We ran HSE06 on Cs2AgAuBr6 (cesium silver gold bromide) (space group I4/mmm) and found that its calculated bandgap is 0.86 eV.

We ran r2SCAN+rVV10 on MoO3 (molybdenum oxide) (space group P2_1/m) and found that its calculated bandgap is 0.00 eV. Experimentally, MoO3 (Pnma) has a band gap of 2.9 eV (direct).

We ran r2SCAN on Ti3VC2Sb2 (space group P3m1) and found that its calculated bandgap is 0.00 eV.

We ran HSE06 on chalcopyrite LiGaTe2 and found that its calculated bandgap is 2.53 eV. Experimentally, LiGaTe2 (I-42d) has a band gap of 2.31 eV (chalcopyrite).

When Te7SCl2 (space group P1) is calculated with r2SCAN+D4, the calculated bandgap is 0.91 eV.

We ran r2SCAN on CaBe(CO3)2 (space group I-42d) and found that its calculated bandgap is 5.90 eV.

We ran HSE06 on LiAsSeS (space group Cc) and found that its calculated bandgap is 1.09 eV.

When the Gd-Mg-Sn compound GdMgSn (space group I4/mmm) is calculated with r2SCAN, the calculated bandgap is 0.00 eV.

When YPtSb (space group F-43m) is calculated with HSE06, the calculated bandgap is 0.87 eV. In experiments on it, the band gap is 0.16 eV (high-temperature resistivity).

We ran DD-r2SCANH with spin-orbit coupling on Ba2Mg3As2Te2 (space group P2/m) and found that its calculated bandgap is 2.23 eV.

When TlCo3O6 (thallium cobalt oxide) (space group C2/m) is calculated with r2SCAN+U, the calculated bandgap is 1.43 eV.

When LiMn2ReO6 (lithium manganese rhenium oxide) (space group R3) is calculated with r2SCAN, the calculated bandgap is 0.68 eV.

When NaYI2F2 (space group Pmma) is calculated with HSE06+D3, the calculated bandgap is 3.63 eV.

We ran r2SCAN on Fe2P2O7 (space group P-1) and found that its calculated bandgap is 1.30 eV.

We ran HSE06 on Rb3LaF6 (rubidium lanthanum fluoride) (space group R3) and found that its calculated bandgap is 7.96 eV.

We ran r2SCAN+U on Sr4MnO5 (strontium manganese oxide) (space group R3m) and found that its calculated bandgap is 1.41 eV.

We ran r2SCANh on K2NaAlP2 (potassium sodium aluminum phosphide) (space group Ibam) and found that its calculated bandgap is 2.57 eV.

We ran HSE06 on BaAl2Ge2 (barium aluminum germanide) (space group I4/mmm) and found that its calculated bandgap is 0.00 eV.

We ran HSE06 on 2H-LiNbS2 and found that its calculated bandgap is 1.14 eV.

When RbKSe (rubidium potassium selenide) (space group Pnma) is calculated with r2SCAN+rVV10, the calculated bandgap is 2.56 eV.

We ran an optimally tuned hybrid with spin-orbit coupling on Cs2ZrF6 (space group P63mc) and found that its calculated bandgap is 12.30 eV.

When the Cs-Li-Pb compound Cs3LiPb4 (space group Cmcm) is calculated with HSE06, the calculated bandgap is 0.13 eV.

We ran HSE06 on CoCrO4 (cobalt chromium oxide) (space group I-4) and found that its calculated bandgap is 2.31 eV.

We ran PBE on LaPd3S4 (space group Pm-3n) and found that its calculated bandgap is 0.00 eV.